Calculated properties

According to PET-MAD-S 1.6 (machine-learned potential), Cu2CdSiSe4 (space group I-4, No. 82) (uniaxial strain ε = +1% along [001]) has a volume per atom of 23 Å³/atom.

According to MACE-MPA-0 (machine-learned potential), Ba2TaSnO6 (space group P4/mmm, No. 123) has a volume per atom of 15 Å³/atom.

At the DFT-PBEsol level, CoAu2AgSn4 (space group P2/m, No. 10) (uniaxial strain ε = -0.5% along [010]) shows a volume per atom of 21 Å³/atom.

At the DFT-r2SCAN level, Hf2ZrNbO8 (space group P-4m2, No. 115) (uniaxial strain ε = +1.5% along [110]) shows a volume per atom of 11 Å³/atom.

According to DFT-PBEsol, Y3In4AlN8 (space group C222, No. 21) (uniaxial strain ε = +1.5% along [100]) has a volume per atom of 13 Å³/atom.

At the PET-OMAD-S (machine-learned potential) level, Ga5Al3N3As5 (space group P3m1, No. 156) shows a volume per atom of 18 Å³/atom.

At the DFT-PBEsol level, Au3Fe (space group C2/m, No. 12) shows a volume per atom of 16 Å³/atom.

In the lab, unstrained Pr3InN (Pm-3m) shows a volume of 25.14 Å³/atom (diffraction). At the DFT-PBEsol level, Pr3InN (space group Pm-3m, No. 221) (biaxially strained by -1.6% in the (001) plane) shows a volume per atom of 22 Å³/atom.

According to PET-OMAD-S (machine-learned potential), Li2AuAgSn2 (space group P-6m2) (-2% biaxial strain in the (0001) plane) has a volume per atom of 18 Å³/atom.

At the DFT-PBEsol level, AuPdSn2 (space group P-31m) (at 6 GPa) shows a volume per atom of 20 Å³/atom.

At the DFT-PBEsol level, ordered Cd0.5Zn0.5O (space group R3m, No. 160) shows a volume per atom of 14 Å³/atom.

At the PW91 level, Fe3Pd (space group Pm-3m, No. 221) (remark: not the ground state; doubtful) shows a volume per atom of 13 Å³/atom.

At the MACE-MPA-0 (machine-learned potential) level, CaPbZr2O6 (space group Pmm2) shows a volume per atom of 15 Å³/atom.

According to MACE-MPA-0+D3(BJ) (machine-learned potential), InB2P3 (space group R3, No. 146) (biaxially strained by -1% in the (11-20) plane) has a volume per atom of 15 Å³/atom.

At the DFT-PBE level, TaScS2 (space group P-6m2) shows a volume per atom of 20 Å³/atom.

According to DFT-PBE, SiSH2 (space group P4/mmm, No. 123) has a volume per atom of 13 Å³/atom.

According to PBE+D3, ordered Mg1.5Cd0.5NI (space group Cmm2, No. 35) (uniaxial strain ε = +2.4% along [010]) has a volume per atom of 23 Å³/atom.

According to PBE+D3, AgCuHgI4 (space group P222, No. 16) has a volume per atom of 36 Å³/atom.

At the DFT-PBE level, CuPt-type In0.5Al0.5P (biaxially strained by -3% in the (0001) plane) shows a volume per atom of 23 Å³/atom.

At the DFT-PBEsol level, ordered Ga0.5Al0.5N (space group P3m1, No. 156) (biaxially strained by +2% in the (11-20) plane) shows a volume per atom of 11 Å³/atom.

In the lab, LiC (Immm) shows a volume of 11.99 Å³/atom (diffraction). At the DFT-PBEsol level, LiC (space group Immm, No. 71) shows a volume per atom of 11 Å³/atom.

According to DFT-PBE, ordered Sn0.25Si0.75 (space group R3m, No. 160) has a volume per atom of 24 Å³/atom.

At the PBE+U level, Na2Mn2Ga2O7 (space group P-3m1, No. 164) shows a volume per atom of 19 Å³/atom.

At the rev-vdW-DF2 level, PbHfCO (space group P3m1, No. 156) (P = 6 GPa) shows a volume per atom of 17 Å³/atom.

At the DFT-PBE level, CaZn2 (space group P6/mmm, No. 191) shows a volume per atom of 22 Å³/atom.

According to PBE+D3(BJ), ordered MoS1.5Se0.5 (space group P21/m, No. 11) has a volume per atom of 18 Å³/atom.

Experiment gives unstrained YN (Fm-3m) a volume of 14.50 Å³/atom (diffraction). At the SCAN level, rock-salt YN (space group Fm-3m) (-0.8% biaxial strain in the (001) plane) shows a volume per atom of 14 Å³/atom.

According to rev-vdW-DF2, ordered Zr0.5Ti0.5S1.5Se0.5 (space group P3m1, No. 156) (uniaxial strain ε = +2% along [11-20]) has a volume per atom of 21 Å³/atom.

In the lab, unstrained SiO2 (P3221) shows a volume of 12.57 Å³/atom (diffraction). According to non-SCC DFTB (tight binding), SiO2 (space group Ima2, No. 46) (biaxially strained by +1% in the (001) plane) has a volume per atom of 17 Å³/atom.

According to DFT-PBEsol, MgZnO2 (space group R3m) (+0.8% biaxial strain in the (0001) plane) has a volume per atom of 12 Å³/atom.

According to DFT-PBEsol, Ti5Al3N8 (space group C2/m) has a volume per atom of 9 Å³/atom.

At the DFT-PBE level, Lu6Cr6Mn17 (space group Fm-3m, No. 225) shows a volume per atom of 15 Å³/atom.